First-principles data

When LaOH (F-43m) is calculated with r2SCAN meta-GGA, the mean atomic volume is 15 Å^3/atom.
We ran GGA-PBEsol on InGa3Al2P3Sb2As (P1) and found that its mean atomic volume is 24 Å^3/atom.
We ran PET-OMat-S (machine-learned potential) on PtLa6Se5 (C2/m) and found that its mean atomic volume is 29 Å^3/atom.
When Zn3Hg2MgCaS7 (Cm) is calculated with GGA-PBEsol, the mean atomic volume is 23 Å^3/atom.
We ran MACE-MPA-0 (machine-learned potential) on Ba5Se4Te (Immm) and found that its mean atomic volume is 38 Å^3/atom.
When Y2LuAu5 (Amm2) is calculated with PET-OMAD-S (machine-learned potential), the mean atomic volume is 21 Å^3/atom.
We ran r2SCAN meta-GGA on Zn2Hg2SeTe3 (P1) and found that its mean atomic volume is 30 Å^3/atom.
We ran PET-MAD-S 1.6 (machine-learned potential) on Ga2Ti2Mg (P4/mbm) and found that its mean atomic volume is 17 Å^3/atom.
We ran EAM (force field) on Cu2Ni5Ti (I4/mmm) and found that its mean atomic volume is 12 Å^3/atom.
When Zn2Ni9Co3Ru2 (Fmm2) is calculated with MACE-MPA-0 (machine-learned potential), the mean atomic volume is 12 Å^3/atom.
When zinc-blende MnTe is calculated with r2SCAN meta-GGA, the mean atomic volume is 32 Å^3/atom. Measurements on MnTe (P63/mmc) find a volume of 25.08 Å³/atom (diffraction).
When ZnHg2MgSe4 (I-42m) is calculated with HSE12s, the mean atomic volume is 27 Å^3/atom.
When ZrNi2Al5 (I4/mmm) is calculated with GGA-PBEsol, the mean atomic volume is 14 Å^3/atom.
When PbPdYb (P-62m) is calculated with GGA-PBEsol, the mean atomic volume is 22 Å^3/atom.
We ran HSE06 hybrid DFT on Pd3CoZr2Ge3 (Amm2) and found that its mean atomic volume is 16 Å^3/atom.
We ran optPBE-vdW on In2AgSr (R-3m) and found that its mean atomic volume is 29 Å^3/atom.
When palmierite-type V2Sr3O8 is calculated with PET-OMat-S (machine-learned potential), the mean atomic volume is 15 Å^3/atom. In experiments on it, the volume is 14.10 Å³/atom (diffraction).
We ran MACE-MPA-0 (machine-learned potential) on UNCl (P4/nmm) and found that its mean atomic volume is 18 Å^3/atom. In the lab, it shows a volume of 17.97 Å³/atom (diffraction).
When LiNbO3-type ZnSnO3 (R3c) is calculated with B1WC, the mean atomic volume is 11 Å^3/atom.
We ran SCAN0 on CsK2OCl (P4/mbm) and found that its mean atomic volume is 29 Å^3/atom.
We ran r²SCAN+SOC on YLiS2 (R-3m) and found that its mean atomic volume is 20 Å^3/atom.
When AlIn2Zr3 (P4/mmm) is calculated with SevenNet-0 (machine-learned potential), the mean atomic volume is 21 Å^3/atom.
When Zn3Pt2Pd2Mn (Pmmm) is calculated with PET-OMat-S (machine-learned potential), the mean atomic volume is 15 Å^3/atom.
When Hg2Zn2S2TeSe (Cm) is calculated with PET-MAD-S 1.6+D3(BJ) (machine-learned potential), the mean atomic volume is 25 Å^3/atom.
We ran GGA-PBEsol on Pb16Ca7Ba (Pm) and found that its mean atomic volume is 31 Å^3/atom.
When Sn4Ti6Hf (R-3m) is calculated with PET-OMat-S (machine-learned potential), the mean atomic volume is 19 Å^3/atom.
When CdK2GeSe4 (I-42m) is calculated with HSE06 hybrid DFT, the mean atomic volume is 28 Å^3/atom.
When InAl2PdRh2Zr3 (Amm2) is calculated with HSE06 hybrid DFT, the mean atomic volume is 18 Å^3/atom.
We ran PET-OMat-S (machine-learned potential) on Bi2PtNi (P-3m1) and found that its mean atomic volume is 22 Å^3/atom.
When La3CoGa3Ge2 (P-62m) is calculated with r2SCAN meta-GGA, the mean atomic volume is 22 Å^3/atom.
We ran MACE-MPA-0 (machine-learned potential) on Zn6Mg2CaSr7 (Fmm2) and found that its mean atomic volume is 31 Å^3/atom.
When Ba2NH (P-3m1) is calculated with r2SCAN meta-GGA, the mean atomic volume is 23 Å^3/atom. Experiment gives Ba2NH (R-3m) a volume of 23.97 Å³/atom (293 K, diffraction).